{"compound": "NiAl", "space_group": "R3̄m, #166", "system": "aluminum-site cadmium, 1 in 16", "method": "DFT (PBE)", "a [angstrom]": 2.751, "c-axis lattice parameter [angstrom]": 11.75, "average bond length at the dopant site (12 nearest neighbors) [angstrom]": 2.703, "volume change per atom [%]": 1.764}
{"compound": "SiO2", "space_group": "C2", "method": "DFT (PBE)", "a [angstrom]": 7.662, "lattice parameter b [angstrom]": 12.05, "c-axis lattice parameter [angstrom]": 4.959}
{"compound": "CuNi₇", "space_group": "Fm3̄m, #225", "system": "nickel-site zinc (next to 12 Ni), 1 in 28", "method": "DFT (PBEsol)", "a [angstrom]": 6.960, "average bond length at the dopant site (12 nearest neighbors) [angstrom]": 2.484, "volume change per atom [%]": 0.620}
{"compound": "BiIn3O6", "space_group": "R3", "system": "Sn substituting for In (site 3 of 3), 1 in 9", "method": "DFT (PBE)", "a [angstrom]": 5.740, "c-axis lattice parameter [angstrom]": 14.95, "average bond length at the dopant site (6 nearest neighbors) [angstrom]": 2.165, "volume change per atom [%]": 0.610}
{"compound": "B2 FeRh", "method": "DFT (PBEsol)", "a [angstrom]": 2.966, "mass per unit volume [g/cc]": 10.10, "average nearest-neighbor distance [angstrom]": 2.569, "minimum interatomic distance [angstrom]": 2.569, "observed": "a = 2.987 Å (CsCl, antiferromagnetic phase)"}
{"compound": "LiGe", "space_group": "I4₁/amd, #141", "system": "germanium-site silicon (site 1 of 2), 8.33% Si", "method": "DFT (PBEsol)", "a [angstrom]": 4.004, "c-axis lattice parameter [angstrom]": 22.86, "average bond length at the dopant site (12 nearest neighbors) [angstrom]": 2.756, "volume change per atom [%]": -0.628}
{"compound": "HfZrS6", "space_group": "Pm", "method": "PBE+D3(BJ)", "a [angstrom]": 5.061, "lattice parameter b [angstrom]": 3.593, "c-axis lattice parameter [angstrom]": 8.884, "mass per unit volume [g/cc]": 4.786, "average nearest-neighbor distance [angstrom]": 2.342, "β angle of the conventional unit cell [degrees]": 97.08}
{"compound": "rock salt PbTe", "space_group": "Fm3̄m, #225", "method": "DFT (PBE)", "a [angstrom]": 6.569, "mass per unit volume [g/cc]": 7.844, "average nearest-neighbor distance [angstrom]": 3.285, "mean bond length at the Te site for 6-fold coordination [angstrom]": 3.285, "observed": "a = 6.438 Å (120 K, diffraction), density = 8.16 g/cm³ (given as specific gravity)"}
{"compound": "TaNbAsP", "space_group": "Imm2, #44", "method": "DFT (PBE)", "a [angstrom]": 3.375, "lattice parameter b [angstrom]": 3.432, "c-axis lattice parameter [angstrom]": 11.58, "mass per unit volume [g/cc]": 9.398, "average nearest-neighbor distance [angstrom]": 2.562, "minimum interatomic distance [angstrom]": 2.534}
{"compound": "beta-TaNO", "space_group": "P2₁/c, #14", "method": "DFT-LDA", "a [angstrom]": 4.929, "lattice parameter b [angstrom]": 5.003, "c-axis lattice parameter [angstrom]": 5.151, "mass per unit volume [g/cc]": 11.20, "average nearest-neighbor distance [angstrom]": 2.014, "β angle of the conventional unit cell [degrees]": 99.89, "observed": "a = 4.968, b = 5.037, c = 5.185 Å (powder, on the paper's own axes)"}
{"compound": "InAl₄Sb₅", "space_group": "Cm, #8", "method": "DFT (r2SCAN)", "a [angstrom]": 7.661, "lattice parameter b [angstrom]": 4.424, "c-axis lattice parameter [angstrom]": 18.24}
{"compound": "YScInN₃", "space_group": "I4mm, #107", "system": "scandium-site titanium, 1 in 5", "method": "DFT (PBE)", "a [angstrom]": 3.328, "c-axis lattice parameter [angstrom]": 14.22, "average bond length at the dopant site (6 nearest neighbors) [angstrom]": 2.234, "volume change per atom [%]": -0.654}
{"compound": "fcc Cu", "method": "DFT (PBEsol)", "a [angstrom]": 3.562, "mass per unit volume [g/cc]": 9.337, "average nearest-neighbor distance [angstrom]": 2.519, "minimum interatomic distance [angstrom]": 2.519, "observed": "a = 3.615 Å (291 K, X-ray diffraction), density = 8.89 g/cm³ (rolled)"}
{"compound": "2H-AgGaO₂", "method": "DFT (PBE)", "a [angstrom]": 3.039, "c-axis lattice parameter [angstrom]": 12.52}
{"compound": "V6CdGe", "space_group": "Pm-3", "method": "DFT (PBEsol)", "a [angstrom]": 4.801, "mass per unit volume [g/cc]": 7.362, "average nearest-neighbor distance [angstrom]": 2.384, "mean bond length at the Cd site for 12-fold coordination [angstrom]": 2.710}
{"compound": "chalcopyrite ZnSiAs2", "space_group": "I-42d", "method": "DFT (r2SCAN)", "a [angstrom]": 5.611, "c-axis lattice parameter [angstrom]": 10.91, "observed": "a = 5.606, c = 10.886 Å (experimental value quoted from earlier work)"}
{"compound": "icosahedral boron arsenide (B₆As)", "method": "DFT (PBE)", "a [angstrom]": 6.158, "c-axis lattice parameter [angstrom]": 11.92, "observed": "a = 6.142, c = 11.892 Å (hexagonal)"}
{"compound": "HfTi₂N₃", "space_group": "P3̄m1, #164", "system": "hafnium-site tin, 1 in 4", "method": "DFT (PBE)", "a [angstrom]": 3.112, "c-axis lattice parameter [angstrom]": 7.530, "average bond length at the dopant site (6 nearest neighbors) [angstrom]": 2.236, "volume change per atom [%]": 1.758}
{"compound": "Si6C5Sn", "space_group": "Pmm2", "method": "DFT (r2SCAN)", "remark": "doubtful: the k-mesh, or the interpolation on it, may be too coarse", "a [angstrom]": 3.086}
{"compound": "MnS", "space_group": "R-3m", "method": "DFT (PBEsol)", "a [angstrom]": 3.576, "c-axis lattice parameter [angstrom]": 8.653}
{"compound": "L12 MnNi₃", "space_group": "Pm3̄m, #221", "method": "DFT (PBE)", "a [angstrom]": 3.566, "observed": "a = 3.58 Å (cP4)"}
{"compound": "BiVN2F2", "space_group": "Cmmm", "method": "DFT (PBE)", "a [angstrom]": 6.737, "lattice parameter b [angstrom]": 7.548, "c-axis lattice parameter [angstrom]": 3.363, "mass per unit volume [g/cc]": 6.329, "average nearest-neighbor distance [angstrom]": 2.000, "minimum interatomic distance [angstrom]": 1.835}
{"compound": "LaYO₃", "space_group": "P3̄m1, #164", "system": "yttrium-site barium, 16.7% Ba", "method": "DFT (PBEsol)", "a [angstrom]": 3.825, "c-axis lattice parameter [angstrom]": 11.93, "average bond length at the dopant site (4 nearest neighbors) [angstrom]": 2.567, "volume change per atom [%]": 3.487}
{"compound": "CoNiGeSi", "space_group": "Pmm2, #25", "system": "nickel-site copper, 12.5% Cu", "method": "DFT (PBEsol)", "a [angstrom]": 3.163, "lattice parameter b [angstrom]": 3.171, "c-axis lattice parameter [angstrom]": 4.752, "average bond length at the dopant site (6 nearest neighbors) [angstrom]": 2.446, "volume change per atom [%]": 0.810}
{"compound": "PtPdSi", "space_group": "I-4m2", "system": "Au substituting for Pt, under +3% of biaxial strain in the (001) plane, 1 in 8", "method": "DFT (PBEsol)", "a [angstrom]": 4.125, "c-axis lattice parameter [angstrom]": 5.511, "average bond length at the dopant site (10 nearest neighbors) [angstrom]": 2.731, "volume change per atom [%]": 0.214}
{"compound": "L12 PdPt₃", "system": "palladium-site cadmium, 11.1% Cd", "method": "DFT (PBE)", "a [angstrom]": 3.966, "average bond length at the dopant site (12 nearest neighbors) [angstrom]": 2.827, "volume change per atom [%]": 0.630}
{"compound": "graphite (C)", "space_group": "P6₃/mmc, #194", "method": "rev-vdW-DF2", "a [angstrom]": 2.466, "c-axis lattice parameter [angstrom]": 6.608, "mass per unit volume [g/cc]": 2.293, "average nearest-neighbor distance [angstrom]": 1.424, "average spacing between adjacent layers [angstrom]": 3.304, "observed": "a = 2.461, c = 6.708 Å (graphite, 288 K, X-ray diffraction), density = 3.51 g/cm³ (lonsdaleite (hexagonal diamond), calculated density)"}
{"compound": "ZrSiTe", "space_group": "P4/nmm", "method": "DFT (PBEsol)", "a [angstrom]": 3.698, "c-axis lattice parameter [angstrom]": 9.127, "mass per unit volume [g/cc]": 6.569, "average nearest-neighbor distance [angstrom]": 2.771, "minimum interatomic distance [angstrom]": 2.615, "observed": "a = 3.7, c = 9.51 Å, density = 6.309 g/cm³ (tetragonal, X-ray density from lattice parameters)"}
{"compound": "Hf₂ZrS₃Se₃", "space_group": "P3m1, #156", "method": "r²SCAN+D3(BJ)", "a [angstrom]": 3.697, "c-axis lattice parameter [angstrom]": 18.08}
{"compound": "BiTaSe₄", "space_group": "Cm, #8", "method": "PBE+D3(BJ)", "a [angstrom]": 12.43, "lattice parameter b [angstrom]": 3.624, "c-axis lattice parameter [angstrom]": 6.786, "mass per unit volume [g/cc]": 7.796, "average nearest-neighbor distance [angstrom]": 2.627, "β angle of the conventional unit cell [degrees]": 100.5}
{"compound": "ZrSeTe", "space_group": "P6̄m2, #187", "system": "selenium-site antimony, 1 in 8", "method": "PBE+D3(BJ)", "a [angstrom]": 3.815, "c-axis lattice parameter [angstrom]": 12.97, "average bond length at the dopant site (3 nearest neighbors) [angstrom]": 2.889, "volume change per atom [%]": 2.441}
{"compound": "Zn5S4Se", "space_group": "R3m", "method": "DFT (PBEsol)", "a [angstrom]": 3.826, "c-axis lattice parameter [angstrom]": 47.00}